With GGA-PBE, we obtain for zinc-blende GaN (F-43m) an average volume per atom of 11.8 Å³/atom. In the lab, GaN (P63mc) shows a volume of 11.52 Å³/atom (diffraction).
Calculations on PbHgTe2 (R3m) (+3.6% biaxial strain in the (0001) plane) with revPBE+D3(BJ) yield a calculated minimum direct energy gap of 0.556 eV.
Calculations on ordered W0.5Mo0.5 (Cmmm, orthorhombic) with revTPSS yield an average volume per atom of 15.7 Å³/atom.
Calculations on ordered ZnTe0.5S0.25Se0.25 (Amm2, orthorhombic) (at 2 GPa) with Stillinger-Weber (force field) yield an average volume per atom of 24.3 Å³/atom.
Calculations on the lead zirconium tin oxide Pb2ZrSnO6 (R3m, rhombohedral) (-1.6% biaxial strain in the (0001) plane) with DFT-LDA yield a (0001) out-of-plane strain of 1.455 %.
Calculations on Sc2AlB3N6 (P-6, hexagonal) with PET-OMAD-S+D3(BJ) (machine-learned potential) yield an average volume per atom of 11.5 Å³/atom.
With optB88-vdW, we obtain for the gallium aluminum arsenide GaAl2As3 (P3m1, trigonal) a calculated band gap of 0.86 eV.
Calculations on FePtNi6 (P4/mmm) (-4.5% biaxial strain in the (001) plane) with PET-OMat-S (machine-learned potential) yield a strain energy of 44.08 meV per atom and a mean in-plane normal stress in the tension-positive convention of -15.04 GPa.
Calculations on ordered Hf0.5Ti0.5Si2 (F222, orthorhombic) with GGA-PBE yield a formation energy from the elements of -0.50 eV per atom.
Calculations on the Ca-Mn-Bi compound CaMnBi2 (P4/nmm, tetragonal) (-2% biaxial strain in the (110) plane) with GGA-PBEsol yield a net spin moment of 0.00 μ_B/atom.
Calculations on YPb2NbO6 (Amm2) with GGA-PBEsol yield an electron effective mass of 0.44 mₑ.
With MS2, we obtain for the chromium titanium niobium nitride CrTiNbN3 (P3m1, trigonal) a net spin moment of 0.40 μ_B/atom.
Calculations on ordered TiGa0.25Al0.75 (Pmmm, orthorhombic) with MACE-MPA-0 (machine-learned potential) yield a min. optical phonon freq. at Γ (imag. as negative) of 127.2 cm⁻¹.
With r²SCAN, we obtain for Si a polycrystalline Poisson's ratio ν (Hill average) of 0.214, an empirically estimated Vickers hardness of 10.37 GPa, a speed of sound (longitudinal, polycrystalline) of 9.024 km s⁻¹, a shear sound speed (polycrystalline) of 5.444 km s⁻¹ and a θ_D^el of 658.9 K. Experiment gives it a Poisson's ratio of 0.223, a Knoop hardness of 1100 kgf/mm² (298 K), a longitudinal speed of sound of 8.97 km/s, a transverse speed of sound of 5.34 km/s and a Debye temperature of 647 K (diamond, 0 K).
Calculations on MnP-type NiSi (Pnma) with GFN1-xTB (tight binding) (remark: doubtful: it relaxed to a cell whose proportions differ from the given one's by over 8%) yield an average volume per atom of 13.9 Å³/atom. Experimentally, NiSi (Pnma) has a volume of 12.15 Å³/atom (diffraction).
Calculations on ordered Cd0.2Zn0.8S (R3m, rhombohedral) with PET-OMat-S (machine-learned potential) yield an average volume per atom of 21.3 Å³/atom.
Calculations on the Al-Cu compound AlCu (Pm-3m, cubic) (started as P4/mmm) with r²SCAN yield a D(E) averaged from about 0.2 eV below to about 0.2 eV above E_F of 0.290 states/eV per atom, an average electron speed at the Fermi level of 9.108 10⁵ m/s and a ΔE relative to the CsCl-type structure of 0.00 meV per atom.
With GGA-PBEsol, we obtain for LiGe2N3 (Cmc2_1, orthorhombic) (on the lattice of LiSi2N3) an average nearest-neighbor distance ⟨d_NN⟩ of 1.806 Å and an average distance from the Ge site to its 4 nearest neighbors of 1.812 Å.
With GGA-PBE, we obtain for the tantalum niobium iron silicide TaNb2Fe3Si3 (Ima2, orthorhombic) a length of lattice vector a of 7.001 Å, a unit-cell parameter b of 10.97 Å and a c of 6.411 Å.
With GGA-PBE, we obtain for the Mn-Co compound Mn3Co (P4/mmm, tetragonal) (+3% biaxial strain in the (001) plane, other dimensions held) (remark: doubtful) an average nearest-neighbor distance ⟨d_NN⟩ of 2.527 Å, a minimum first-shell coordination distance d_min of Mn of 2.527 Å and a maximum first-shell Mn–neighbour separation r_max of 2.527 Å.
Calculations on the Ti-Mo compound TiMo (Cmmm, orthorhombic) with revPBE yield a D(E) averaged from about 0.2 eV below to about 0.2 eV above E_F of 1.219 states/eV per atom and an average electron speed at the Fermi level of 4.364 10⁵ m/s.
Calculations on the indium gallium antimonide InGa6Sb7 (Imm2, orthorhombic) (+0.75% uniaxial strain along [010]) with GGA-PBEsol yield an average volume per atom of 29.5 Å³/atom.
Calculations on the Hf-Sc-W-Mo compound HfScW2Mo2 (Imm2, orthorhombic) with PET-MAD-S 1.6 (machine-learned potential) yield an average volume per atom of 18.2 Å³/atom.
With HSE06@PBE, we obtain for the tantalum oxide Ta2O5 (Pmm2, orthorhombic) a calculated band gap of 3.79 eV. Measurements on Ta2O5 (phase not stated) find a band gap of 4.2 eV (300 K).
With SevenNet-l3i5 (machine-learned potential), we obtain for Co3Cu3Sn2 (Amm2) (remark: without LO-TO splitting) a highest phonon wavenumber at q = 0 (without LO–TO splitting) of 215 cm⁻¹.
Calculations on Y2Sc3AlN6 (Cm) with revTPSS yield a calculated band gap of 0.28 eV.
With MACE-MPA-0 (machine-learned potential), we obtain for Au2O2Se (I4/mmm, tetragonal) (remark: without LO-TO splitting) a highest phonon wavenumber at q = 0 (without LO–TO splitting) of 456 cm⁻¹.
With GGA-PBE, we obtain for WCoAs8 (P-31c) a formation energy from the elements of -0.05 eV per atom.
With PBE+D3(BJ), we obtain for the niobium titanium rhenium sulfide NbTi2ReS8 (P3m1, trigonal) a calculated band gap of 0.00 eV.
With GGA-PBEsol, we obtain for ordered AlP0.5As0.5 (R3m, rhombohedral) (+4.5% biaxial strain in the (0001) plane) (remark: doubtful) an average ε_∞ of 9.371.
With HSE, we obtain for ordered Hf0.25Zr0.25Ti0.5S2 (Cmm2, orthorhombic) (remark: doubtful: the step to a band edge, which was taken from another method's bands, may not hold here) a calculated minimum direct energy gap of 0.804 eV.
Calculations on SnSiO4 (Pmma) (at 1.5 GPa) with r²SCAN yield an average volume per atom of 21.8 Å³/atom.